DFT results

Task: estimate the PBEsol+DMFT result for TiPtCu2 in Cmcm.
Answer: calculated energy gap 0.00 eV

Q: What does r²SCAN+rVV10 give for PbGa2BaO6 in R-3, no. 148?
A: The calculated energy gap is 2.76 eV.

Task: estimate the PBE0 result for CdZnSSe in R3m (-1.5% uniaxial strain along [0001]).
Answer: calculated energy gap 2.38 eV
Measurements on Cd0.5Zn0.5S0.5Se0.5 (wurtzite, P63mc) find a band gap of 2.43 eV (film, 300 K, optical transmission).

Q: What does HSEsol give for Pd3Se2 in R32?
A: The calculated energy gap is 0.00 eV.

Q: What does HSE06 give for CuSbTe in C2/c, no. 15 (on the lattice of AuSbTe)?
A: The calculated energy gap is 0.54 eV.

Task: estimate the HSE06 result for Cu3SrBaO5 in Amm2, no. 38 (-3% biaxial strain in the (001) plane).
Answer: calculated energy gap 0.00 eV

Q: What does HSE06+D3(BJ) give for HfZrSnSe6 in P312?
A: The calculated energy gap is 0.32 eV.

Task: estimate the LDA (VWN) result for Ga3C in R-3m, no. 166 (on the lattice of Al3C).
Answer: calculated energy gap 0.00 eV

Q: What does HSE06 give for chalcostibite copper antimony disulfide (-1.5% uniaxial strain along [100])?
A: The calculated energy gap is 1.60 eV.
Measurements on CuSbS2 (Pnma) find a band gap of 1.5 eV (direct, p-type).

Q: What does HSE06 give for ZrAl3-type InPd3 (+2% uniaxial strain along [001])?
A: The calculated energy gap is 0.00 eV.

Task: estimate the r²SCAN-L result for CsCoS2 in Immm.
Answer: calculated energy gap 0.00 eV

Task: estimate the HSE06 result for In2TiZr3C2 in P3m1, no. 156.
Answer: calculated energy gap 0.00 eV

Task: estimate the r²SCAN+rVV10 result for RuPd2Sc3 in P4/mmm, no. 123.
Answer: calculated energy gap 0.00 eV

Task: estimate the rVV10 result for Fr6O2IBr in P-6m2, no. 187.
Answer: calculated energy gap 1.04 eV

Q: What does HSE06 give for NaLuPo2 in R-3m (+2.4% uniaxial strain along [11-20], other dimensions held)?
A: The calculated energy gap is 1.73 eV.

Task: estimate the HSE06 result for CsBaSbBr6 in P312.
Answer: calculated energy gap 3.87 eV

Task: estimate the DD-PBE0 result for InTlYCsI6 in R3, no. 146.
Answer: calculated energy gap 4.04 eV

Q: What does HSE06 give for CsRbLi2TiSe4 in P2?
A: The calculated energy gap is 2.93 eV.

Q: What does HISS give for InNb2 in I4/mmm, no. 139?
A: The calculated energy gap is 0.00 eV.

Q: What does LAK give for wurtz-stannite GaCd2AgSe4 in Pmn2_1, no. 31?
A: The calculated energy gap is 1.33 eV.
When it is measured, the band gap is 1.7 eV (293 K, optical absorption edge).

Q: What does HSE06 give for AcBr2I in Cmcm (+3% uniaxial strain along [010], other dimensions held)?
A: The calculated energy gap is 3.83 eV.

Q: What does PBEsol give for Ti3TaC4 in Pm-3m, no. 221?
A: The calculated energy gap is 0.00 eV.

Task: estimate the TASK result for SiSe2 (silicon diselenide) in Pa-3, no. 205.
Answer: calculated energy gap 0.00 eV
In the lab, SiSe2 (phase not stated) shows a band gap of 2.4 eV.

Q: What does HSE06 give for AlGa3P3Sb in Amm2, no. 38?
A: The calculated energy gap is 1.06 eV.

Task: estimate the LDA result for Rh3V2 in Immm, no. 71 (at 12 GPa).
Answer: calculated energy gap 0.00 eV

Q: What does CAM-B3LYP give for ZnTe (zinc telluride) in F-43m, no. 216 (+1.5% uniaxial strain along [111], other dimensions held)?
A: The calculated energy gap is 4.61 eV.
When unstrained ZnTe (F-43m) is measured, the band gap is 2.2 eV (approximate).

Q: What does HSE06 give for Zn3Mg2S3Te2 in R3m, no. 160 (-1% uniaxial strain along [1-100])?
A: The calculated energy gap is 1.52 eV.

Q: What does r²SCAN0 give for Al2Ga4PSb5 in P3m1, no. 156?
A: The calculated energy gap is 1.04 eV.

Q: What does HSE06 give for Sc2ZnSi2 in P4/mbm?
A: The calculated energy gap is 0.00 eV.

Q: What does vdW-DF-cx give for In2Mg2NaBa in P-3m1, no. 164 (on the lattice of BaCaMg2In2)?
A: The calculated energy gap is 0.00 eV.

Task: estimate the HSE06 result for CaAg5 in F-43m.
Answer: calculated energy gap 0.00 eV

Task: estimate the PBEsol+SOC result for ScZn2GaAl in Imm2 (on the lattice of LaZn2GaAl).
Answer: calculated energy gap 0.00 eV